Pd3Pb2As (Cmc21): theory against experiment

Volume: calculated: r²SCAN 20.15 Å³/atom | measured: 19.69 Å³/atom (diffraction)